First-principles data

- SrCrFeP₂ (I4̄m2): TPSS heat of formation -0.7 eV atom⁻¹
- CaCu₂O₃ (Cmmm): LDA (remark: doubtful: it includes the strain energy of another functional's geometry) heat of formation -1.6 eV atom⁻¹
- CoPd2 (Pnma): PET-OMat-S (machine-learned potential) heat of formation 0.0 eV atom⁻¹
- TiFe5Co3 (Imm2): GGA-PBEsol (remark: doubtful) heat of formation -0.1 eV atom⁻¹
- AuC₆F₅ (Cmcm): r²SCAN (remark: doubtful: it includes the strain energy of another functional's geometry) heat of formation -0.7 eV atom⁻¹
- Ba₂ZnB₂O₆ (R3̄m): r²SCAN heat of formation -2.7 eV atom⁻¹
- Mg₄SnSe₂Te₃ (R3m): PET-OMAD-S (machine-learned potential) heat of formation -0.9 eV atom⁻¹
- ordered Ca₃As₁.₅P₀.₅ (Cm): PET-OMAD-S (machine-learned potential) heat of formation -1.1 eV atom⁻¹
- Pt₅Au (Cmmm): rVV10 (remark: doubtful: it includes the strain energy of another functional's geometry) heat of formation 0.1 eV atom⁻¹
- SnGaBO₄ (Pnma): r²SCAN heat of formation -2.1 eV atom⁻¹
- Rb2PbBr4 (C2/m): HSE (remark: doubtful: it relaxed to a cell whose proportions differ from the given one's by over 8%) heat of formation -1.6 eV atom⁻¹
- CuCoSnTe₄ (Imma): GGA-PBEsol heat of formation -0.1 eV atom⁻¹
- ordered Al₀.₂₅In₀.₇₅P₀.₂₅Sb₀.₆₂₅As₀.₁₂₅ (Cm): HSE (remark: doubtful: it includes the strain energy of another functional's geometry) heat of formation -0.3 eV atom⁻¹
- LaPtGa₃ (I4mm): AM05 (remark: doubtful: it includes the strain energy of another functional's geometry) heat of formation -0.8 eV atom⁻¹
- AgCa2AlTe4 (I-42m): HSE heat of formation -1.0 eV atom⁻¹
- Zr2PtNiSi4 (Cmc21), Cmc21 order with 100% unlike pairs: r²SCAN heat of formation -0.5 eV atom⁻¹
- CoCu (Pm-3m): MS-B86bl heat of formation 0.3 eV atom⁻¹
- Cu₃Ag₆In₂ (C2/m): HSE heat of formation 0.0 eV atom⁻¹
- BaPbO₂ (P4/mmm): HSE heat of formation -1.7 eV atom⁻¹
- ordered YIn₀.₇₅Ga₀.₂₅O₃ (P1̄): OFR2 (remark: doubtful: it includes the strain energy of another functional's geometry) heat of formation -2.7 eV atom⁻¹
- UPd₂Si₂ (I4/mmm): MACE-MPA-0 (machine-learned potential) heat of formation -0.6 eV atom⁻¹
- CoNi₂InSb (P6̄m2): r²SCAN heat of formation 0.0 eV atom⁻¹
- ordered Cd₂Ge₀.₅Si₀.₅O₄ (P2/m): LAK (remark: doubtful: it includes the strain energy of another functional's geometry) heat of formation -1.8 eV atom⁻¹
- CaYSe2 (P4/mmm): SevenNet-l3i5 (machine-learned potential) heat of formation -1.9 eV atom⁻¹
- CaMgSb (I4/mmm): GGA-PBEsol heat of formation -0.8 eV atom⁻¹
- ordered InTe₀.₂₅S₀.₇₅ (C2/m), Cm ordering, 0% unlike pairs: PBEsol+D3(BJ) (remark: doubtful: it includes the strain energy of another functional's geometry) heat of formation -0.5 eV atom⁻¹
- In₄NP₂As (P3m1): optPBE-vdW heat of formation 0.0 eV atom⁻¹
- Na2Li2CaBi2 (R-3m): r2SCAN+SOC heat of formation -0.7 eV atom⁻¹
- AgCu₂SbTe₄ (I4̄2m): r²SCAN heat of formation -0.1 eV atom⁻¹
- LaY₂In₃Se₆ (C2/m), C2/m ordering, 56% unlike pairs: HSE heat of formation -1.5 eV atom⁻¹
- Bi2AsSeCl (I-4m2): TPSS heat of formation 0.0 eV atom⁻¹
- Au₂Pb (Fm3̄m): AM05 heat of formation 0.3 eV atom⁻¹; vs experiment: Au2Pb (Fd-3m): formation enthalpy = -9.3 kJ/mol, or -0.03213 eV/atom (298 K, drop solution calorimetry in liquid lead)